Simulation summary

compound & symmetry & case & theory & remark & total (electronic + ionic) dielectric constant & observed \\
\hline
monoclinic Sc₄InAlN₆ & C2/m, #12 & ε = +2% along [001], all other strain components zero & GGA-PBE & doubtful & 58.9 & - \\
tetragonal perovskite BaTiO₃ & - & (001) in-plane biaxial strain of -0.75% & GGA-PBEsol & doubtful & 367.0 & unstrained BaTiO3 (P4mm): static permittivity = 1700 (ceramic, 298 K) \\
HfSiO4 & Cmmm & - & GGA-PBEsol & - & 21.8 & HfSiO4 (I41/amd): static permittivity = 9.71 (powder, LCR meter at 1 MHz) \\
O3-LiCoO₂ & - & - & GGA-PBEsol & doubtful & 16.2 & - \\
rhombohedral Ga₂CS & R3m, #160 & -1% strain applied along the [0001] axis & GGA-PBE & doubtful & 13.1 & - \\
rhombohedral CsNaClI & R3m, #160 & - & GGA-PBE & - & 8.4 & - \\
γ-Si₃N₄ & - & - & GGA-PBE & - & 12.8 & Si3N4 (amorphous): static permittivity = 7.5 (298 K) \\
body-centered tetragonal ZnO & - & - & LDA & doubtful & 9.3 & ZnO (P63mc): static permittivity = 8.5 (300 K) \\
tetragonal BaCuSF & P4/nmm, #129 & - & GGA-PBEsol & - & 13.7 & - \\
Ca2VN3 & C2/c & - & GGA-PBEsol & - & 17.3 & - \\
monoclinic InGaAlP₃ & Cm, #8 & -1.5% strain applied along the [010] axis & GGA-PBE & - & 12.5 & - \\
CsKO & F-43m & +1.6% biaxial strain in the (111) plane, other dimensions held & LDA & - & 12.0 & - \\
MgCdSSe & Pmm2 & -3% biaxial strain in the (001) plane & GGA-PBEsol & - & 8.3 & - \\
zinc-blende ZnS & F-43m & - & GGA-PBEsol & - & 9.0 & static permittivity = 8.3 (β) \\
triclinic Si₂GeN₄ & P1, #1 & -0.5% strain applied along the [010] axis & GGA-PBEsol & - & 8.7 & - \\
alpha-quartz SiO₂ & P3₂21, #154 & (0001) in-plane biaxial strain of -3% & GGA-PBEsol & - & 4.8 & unstrained SiO2 (quartz, P3121): static permittivity = 4.5 (at 1.8 GHz) \\